{"compound": "TaO2(CO2)2", "space_group": "C2/m", "method": "r2SCAN+rVV10", "volume [Å³ per atom]": 12.9}
{"compound": "Na4RuO4", "space_group": "I4/m", "method": "r2SCAN meta-GGA", "remark": "the magnetic order is undecided", "net moment [μB per atom]": 0.00}
{"compound": "copper metasilicate", "space_group": "No. 83", "method": "r2SCAN+U+rVV10", "net moment [μB per atom]": 0.00}
{"compound": "wulfenite (PbMoO4)", "space_group": "I41/a", "method": "r2SCAN meta-GGA", "density [g/cm³]": 6.79, "energy above competing phases [meV/atom]": -87, "cohesive energy [eV/atom]": 5.28, "experiment": "density = 6.95 g/cm³ (tetragonal 4/m, single crystal)"}
{"compound": "FeRu3", "space_group": "P-6m2", "system": "(10-10) surface", "method": "r2SCAN meta-GGA", "surface energy [J/m²]": 2.84}
{"compound": "Sr3Ge2O7", "space_group": "No. 139", "method": "HSE06 hybrid DFT", "calculated least direct gap [eV]": 3.94}
{"compound": "Zr9CoPd9Pb8Bi", "space_group": "No. 44", "method": "DFT (PBEsol)", "density [g/cm³]": 10.38, "energy above competing phases [meV/atom]": 69, "states at Fermi level [per eV per atom]": 0.31}
{"compound": "BaMn3S4", "space_group": "Pa-3", "method": "r2SCAN meta-GGA", "density [g/cm³]": 3.61, "energy above competing phases [meV/atom]": 88, "cohesive energy [eV/atom]": 4.32}
{"compound": "lithium manganese oxide", "space_group": "No. 76", "method": "r2SCAN+U", "volume [Å³ per atom]": 10.1, "experiment": "LiMn2O4 (Fd-3m): volume = 10.02 Å³/atom (diffraction)"}
{"compound": "Au2ZrGeNbAsO10", "space_group": "P21", "system": "no spin", "method": "r2SCAN meta-GGA", "volume [Å³ per atom]": 12.1}
{"compound": "Pt4Ge", "space_group": "I4/mmm", "method": "r2SCAN meta-GGA", "volume [Å³ per atom]": 16.1}
{"compound": "Ni3Ga2Ge", "space_group": "C2/m", "method": "r2SCAN meta-GGA", "density [g/cm³]": 8.02, "energy above competing phases [meV/atom]": 14, "cohesive energy [eV/atom]": 4.26, "states at Fermi level [per eV per atom]": 0.41}